Calculated properties

## Au2U (Cmcm)
PBEsol+SOC results
DOS within ~0.2 eV of E_F: 2.381 states/eV per atom
largest atomic spin magnetic moment: 1.864 μ_B
maximum absolute m_orb over all atomic sites: 2.868 μ_B
measured: Au2U (P6/mmm): ordered moment 1 μB (for U, 2 K, magnetometry and neutron diffraction)